Computed values

- AgCuIn2Te4 (space group I-42m): HSE06 calculated E_gap 0.68 eV
- beta-lead(II) oxide (space group Pbcm), +1% isotropic strain within the (100) plane: rVV10 calculated E_gap 1.83 eV [experimental value: unstrained PbO (massicot, Pbcm): band gap = 2.8 eV]
- hexagonal TiSTe (space group P-6m2), at p = 6 GPa: HSE06+D3(BJ) calculated E_gap 0.00 eV
- Ti3SO5 (space group P31m): HSEsol calculated E_gap 3.32 eV
- monoclinic Li4RbCsCl6 (space group C2/m): GW (G0W0 from r²SCAN) calculated E_gap 8.13 eV
- rhombohedral HgCdSTe (space group R3m), -1.2% isotropic strain within the (10-10) plane: HSE06 calculated E_gap 0.00 eV
- tetragonal CsLi2I3 (space group P-4m2), at p = 4 GPa: DD-RSH-CAM+SOC calculated E_gap 5.77 eV
- orthorhombic BaS2 (barium disulfide) (space group Immm): GLLB-SC calculated E_gap 2.28 eV [experimental value: BaS2 (C2/c): band gap = 2.72 eV (nanostructure, diffuse reflectance)]